DFT results

## tetragonal germanium monoarsenide, (1 0 0)-oriented surface, 13.1 Å film
DFT-r2SCAN results
E_vac − EF: 5.00 eV

## GaScAl2B2N6 (Cm)
PET-OMAD-S+D3(BJ) (machine-learned potential) results
formation energy: -1.14 eV/atom

## ordered Mg0.5Cd0.5Te (R3m), neutral point defect v(Te) (next to 1 Cd and 3 Mg), 28-atom cell, from the pure elements
PET-OMat-S (machine-learned potential) results
defect formation enthalpy ΔHf: 3.04 eV

## perovskite potassium trifluorozincate (Pm-3m)
r2SCAN+D3(BJ) results
volume per atom: 13.1 Å³ per atom
measured: volume 13.29 Å³/atom (diffraction)